DFT results

tetragonal AlNiPt<sub>2</sub>Co<sub>2</sub> [P4mm, No. 99]
functional: PET-OMat-S (machine-learned potential)
lowest zone-centre optic mode frequency (negative when imaginary): 74.68 1/cm

Ta2Se [P4/nmm], Re substituting for Ta (14-fold site), 1 in 16
functional: r²SCAN+D3(BJ)
density of states within about 0.4 eV of the Fermi energy: 0.577 states/eV per atom

trigonal ordered GaTe<sub>0.5</sub>S<sub>0.5</sub> [P-3m1, No. 164]
functional: CHGNet 0.3.0+D3(BJ) (machine-learned potential)
atomic volume: 24 A^3/atom

orthorhombic VNbTa<sub>2</sub>N<sub>4</sub> [Pmm2, No. 25], P incorporated on the N sublattice (P<sub>N</sub>) (next to 1 Nb, 3 Ta and 2 V), substitution level 1/16
functional: DFT (PBEsol)
density of states within about 0.4 eV of the Fermi energy: 0.161 states/eV per atom

hexagonal AuLaAs [P6<sub>3</sub>/mmc, No. 194], Sn incorporated on the As sublattice (SnAs), substitution level 1/8
functional: HSE06 hybrid DFT
substitution energy E<sub>sub</sub>: 0.7 eV

cubic Os<sub>4</sub>YLa [F-43m, No. 216], Sr incorporated on the Y sublattice (SrY), substitution level 1/4
functional: DFT (PBEsol)
substitution energy E<sub>sub</sub>: 1.8 eV

CaCoNi2Ga4 [R-3m]
functional: DFT (PBEsol)
density of states within about 0.2 eV of the Fermi energy: 0.548 states/eV per atom
G<sub>VRH</sub>: 41.55 GPa
Hill Young's modulus E<sub>H</sub>: 108.1 GPa
c<sub>11</sub>: 206.7 GPa
c<sub>12</sub>: 86.61 GPa
c<sub>13</sub>: 43.45 GPa

orthorhombic CuRu<sub>6</sub>Ta<sub>5</sub> [Immm, No. 71], (001) facet, 19.7 Å thick
functional: vdW-DF2
vacuum work function: 5.0 eV

orthorhombic MoNbTaP<sub>3</sub> [Amm2, No. 38], (010) facet, 4.9 Å thick
functional: r²SCAN+SOC
remark: doubtful: the cells may differ in a second way, such as a distortion that only some of them made, so their differences needn't come from the stated change
density of states within about 0.2 eV of the Fermi energy: 0.663 states/eV per atom

monoclinic SnPb<sub>3</sub>Te<sub>2</sub>Se<sub>2</sub> [C2/m, No. 12]
functional: r2SCAN meta-GGA
cell parameter a: 7.736 Å
unit cell dimension b: 4.468 Å
lattice parameter c: 14.80 Å
crystal density: 7.604 g/cm^3
mean NN distance: 3.129 Å
average distance between Te and its 6 nearest neighbours: 3.212 Å

Y4IrTe3 [Cmmm], neutral Y vacancy (next to 1 Ir and 5 Te), 32-atom cell
functional: r2SCAN meta-GGA
mean radial displacement of the defect's first coordination shell (positive outward): -0.035 Å
greatest distance moved by any host atom: 0.239 Å

Y2SiS [I41/amd], (101) surface, 10.1 Å film
functional: MS-PBEl
density of states within about 0.2 eV of the Fermi energy: 0.224 states/eV per atom

trigonal BeHgMgS<sub>3</sub> [P3m1, No. 156], (11-20) facet, 7.7 Å thick
functional: HSE06@PBE
calculated minimum direct energy gap: 2.899 eV

ScBi2SbSe6 [Cm]
functional: rVV10
G<sub>VRH</sub>: 20.52 GPa
Hill Young's modulus E<sub>H</sub>: 51.77 GPa
Poisson's ratio (Hill): 0.262

Cs2ZrCl6 [Fm-3m], (110) surface, 14.6 Å film
functional: DFT-LDA
calculated minimum direct energy gap: 3.508 eV
experiment: Cs2ZrCl6 (Fm-3m): optical gap 4.77 eV (nanostructure, UV-visible absorption onset)

hexagonal BaKSb [P6<sub>3</sub>/mmc, No. 194], (11-20) facet, 8.9 Å thick
functional: mTASK
ionization potential (IP): 2.3 eV

rhombohedral HfGe<sub>4</sub>SiN<sub>8</sub> [R3m, No. 160], O incorporated on the N sublattice (ON) (next to 1 Si), substitution level 1/32
functional: vdW-DF2
remark: doubtful: it includes the strain energy of another functional's geometry
substitution energy E<sub>sub</sub>: -3.1 eV

tetragonal InRh<sub>8</sub> [I4/mmm, No. 139]
functional: DFT (PBEsol)
remark: without LO-TO splitting
maximum zone-center phonon frequency (no LO-TO splitting): 226 1/cm

ordered BiSbSe<sub>1.5</sub>Te<sub>1.5</sub>, neutral Sb-on-Te antisite (SbTe) (3-fold site) in a sheet, 20-atom supercell
functional: LAK
remark: doubtful
electron affinity χ: 4.9 eV

hexagonal Al<sub>3</sub>RhIr<sub>2</sub>Hf<sub>3</sub> [P-62m, No. 189], (10-10) facet, 12.4 Å thick
functional: DFT (PBEsol)
surface energy per unit area: 2.4 J m-2

RuSn [Pm-3m], neutral Ru vacancy, 32-atom cell, Sn-rich
functional: HSE06 hybrid DFT
remark: doubtful: it includes the strain energy of another functional's geometry
formation energy E<sub>f</sub>: 0.5 eV

orthorhombic HfSe<sub>5</sub> [Cmcm, No. 63], isolated sheet, layer count 2
functional: r²SCAN+D3(BJ)
vacuum work function: 5.1 eV

orthorhombic Al<sub>3</sub>Ir [Pnma, No. 62], (110) facet, 7.8 Å thick
functional: sX-LDA
vacuum work function: 4.4 eV

rhombohedral NbZr<sub>4</sub>C<sub>2</sub>N<sub>3</sub> [R3m, No. 160]
functional: HSE06 hybrid DFT
density of states within about 0.4 eV of the Fermi energy: 0.204 states/eV per atom

cubic AlNiPdRh [F-43m, No. 216], (110) facet, 8.4 Å thick
functional: HSE06 hybrid DFT
calculated electronic band gap: 0.0 eV

ZnAg<sub>4</sub>Ca<sub>5</sub>, (101)-oriented slab, roughly 7 Å in thickness, a {510} face of the cubic parent, outermost silver substituted with copper
functional: rev-vdW-DF2
density of states within about 0.2 eV of the Fermi energy: 0.604 states/eV per atom

tetragonal Al<sub>4</sub>AuPt [P4/mmm, No. 123], Pb incorporated on the Al sublattice (PbAl), substitution level 1/16
functional: DFT (PBEsol)
substitution energy E<sub>sub</sub>: 1.7 eV

Ti3Ir2Ge3 [P-62m]
functional: r2SCAN meta-GGA
heat of formation: -0.7 eV per atom

monoclinic Sn<sub>3</sub>HfS<sub>5</sub>Se<sub>3</sub> [Pm, No. 6], Bi incorporated on the Sn sublattice (BiSn) (site 2 of 3), substitution level 1/9
functional: DD-PBE0
max. atomic spin moment m<sub>s</sub>: 0.131 μB

tetragonal ordered Cs<sub>0.5</sub>Rb<sub>1.5</sub>TeCl<sub>4</sub>Br<sub>2</sub> [P-4m2, No. 115]
functional: TM
remark: doubtful: it includes the strain energy of another functional's geometry
mixing enthalpy with respect to I4/mmm Cs<sub>2</sub>TeCl<sub>4</sub>Br<sub>2</sub> and I4/mmm Rb<sub>2</sub>TeCl<sub>4</sub>Br<sub>2</sub>: 0.922 meV/atom

monoclinic ordered GaTe<sub>0.375</sub>Se<sub>0.625</sub> [Cm, No. 8]
functional: HISS
calculated minimum direct energy gap: 1.714 eV

Mg5Sb [Cmmm], (100) surface, 11.1 Å film
functional: DFT (PBEsol)
surface energy per unit area: 0.7 J m-2